C15Bi2O15W3 (P-1): theory against experiment

### Volume
| source | value | notes |
|---|---|---|
| r2SCAN+rVV10 | 16.66 Å³/atom | calculated |
| vdW-DF3-opt2 | 16.72 Å³/atom | calculated |
| r2SCAN+rVV10+SOC | 16.7 Å³/atom | calculated |
| rVV10 | 17.1 Å³/atom | calculated |
| DFT (LDA) | 14.98 Å³/atom | calculated |
| expt. | 17.61 Å³/atom | diffraction |